| crystal | space group | case | functional | remark | result | observed |
|---|---|---|---|---|---|---|
| γ-titanium monohydride | P4$_{2}$/mmc | +1.2% (001) biaxial strain | WC | - | density of states within about 0.2 eV of the Fermi energy 0.573 states/eV per atom; average Fermi velocity 2.480 10⁵ m/s; strain energy 1.667 meV/atom; mean biaxial stress (tension positive) 1.971 GPa | - |
| Au$_{2}$Ni$_{9}$Nd | R$\bar{3}$m | - | PBE | - | formation energy -0.10 eV/atom | - |
| Al$_{4}$Cu$_{3}$LiO$_{8}$ | C2 | - | MACE-MPA-0 (machine-learned potential) | - | volume per atom 11.8 Å³/atom | - |
| cubic aluminum phosphide | - | - | PBE | without LO-TO splitting | highest-frequency Γ mode without LO–TO splitting 433 cm-1 | zone-centre TO phonon = 54.6 meV (300 K) |
| LiInOTe | Pmm2 | -0.8% biaxial strain in the (001) plane | LDA | - | unit cell dimension a 3.678 angstrom; lattice parameter b 4.029 angstrom; unit cell dimension c 5.421 angstrom; ρ 5.485 g cm⁻³; avg. NN distance r$_{NN}$ 2.251 angstrom; shortest center-to-vertex distance in the O coordination polyhedron 2.087 angstrom | - |
| AlCu$_{2}$Ni | F$\bar{4}$3m | - | LAK | - | volume per atom 12.2 Å³/atom | - |
| C$_{5}$Si | P3m1 | +1.5% (0001) biaxial strain | PBEsol | - | total (electronic + ionic) dielectric constant 7.9 | - |
| Rb2MgC2O6 | R-3m | - | PBEsol | without LO-TO splitting | highest-frequency Γ mode without LO–TO splitting 1418 cm-1 | - |
| MgHgCl4 | - | sheet | PW91 | - | ionization energy 7.72 eV | - |
| Ga$_{2}$CuAgSe$_{4}$ | I$\bar{4}$ | under uniaxial strain of -2.25% in the [110] direction, other dimensions fixed | PBEsol | doubtful: the gap is so narrow that the bands may be inverted | effective mass of electrons 0.04 m_e | - |
| lead nickel tungstate | Fm$\bar{3}$m | uniaxial [001] strain of -1% | PBEsol | doubtful | hole effective mass (harmonic mean over directions) 0.712 m_e | - |
| Co$_{7}$Ir$_{3}$ | P3m1 | under an applied pressure of 5 GPa | LDA | - | density of states within about 0.2 eV of the Fermi energy 1.112 states/eV per atom; spin polarization around the Fermi energy -12.24 %; maximum atom-resolved spin moment 1.576 μB | - |
| Sn6PAs3 | R-3m | - | PBEsol | - | ρ 5.469 g cm⁻³; avg. NN distance r$_{NN}$ 2.832 angstrom; unit cell dimension a 9.347 angstrom; unit cell dimension c 11.65 angstrom; average Sn-site bond length (4 nearest neighbors) 2.880 angstrom | - |
| Li2TaNbS6 | P4/m | - | PBEsol | - | volume per atom 19.1 Å³/atom | - |
| bismuth antimonide | Fm$\bar{3}$m | - | PBE | - | ρ 8.395 g cm⁻³; avg. NN distance r$_{NN}$ 3.198 angstrom; unit cell dimension a 6.396 angstrom; minimum Bi–neighbor distance d$_{min}$ 3.198 angstrom | BiSb (R-3m): density = 8.392 g/cm³ (284.15 K, specific gravity of Bi-Sb alloy) |
| InGa3P4 | Cm | - | GFN1-xTB (tight binding) | - | Debye temperature from elastic wave velocities 349.5 K | - |
| ZnFe$_{3}$N | Pm$\bar{3}$m | - | revPBE | - | magnetic moment 1.22 μB/atom | saturation moment per atom = 0.9576 μB (5 K, magnetometry) |
| scandium aluminate | R3c | same cell size and shape as ScGaO$_{3}$ | r2SCAN | - | calculated VBM–CBM gap 5.09 eV | - |
| CrSrBaO$_{3}$ | Imm2 | under an applied pressure of 3 GPa | PET-OMat-S (machine-learned potential) | doubtful: it relaxed to a cell whose proportions differ from the given one's by over 8% | volume per atom 16.3 Å³/atom | - |
| AlCuNiPt | P4mm | - | MACE-MPA-0 (machine-learned potential) | - | elastic modulus C$_{11}$ 114.8 GPa; elastic modulus C$_{12}$ 173.0 GPa; elastic modulus C$_{13}$ 164.8 GPa; elastic modulus C$_{33}$ 222.6 GPa; elastic modulus C$_{44}$ 91.04 GPa | - |
| tetragonal barium titanate | P4mm | -2.4% (001) biaxial strain | PBE | without LO-TO splitting | highest-frequency Γ mode without LO–TO splitting 644 cm-1 | unstrained BaTiO3 (P4mm): highest zone-centre phonon = 515 cm⁻¹ (single crystal, Raman) |
| alpha-ZrSi | Pnma | - | PBEsol | - | density of states within about 0.2 eV of the Fermi energy 0.257 states/eV per atom | - |
| SnGe10Si | Pm | +0.75% shear strain between [001] and [010] | PBE | - | density of states within about 0.4 eV of the Fermi energy 0.052 states/eV per atom | - |
| TlInS2-II | R-3m | +4.5% shear strain between [0001] and [11-20] | PBEsol | - | avg. NN distance r$_{NN}$ 2.724 angstrom; shortest center-to-vertex distance in the S coordination polyhedron 2.612 angstrom; maximum distance from S to its first-shell neighbors 2.666 angstrom | - |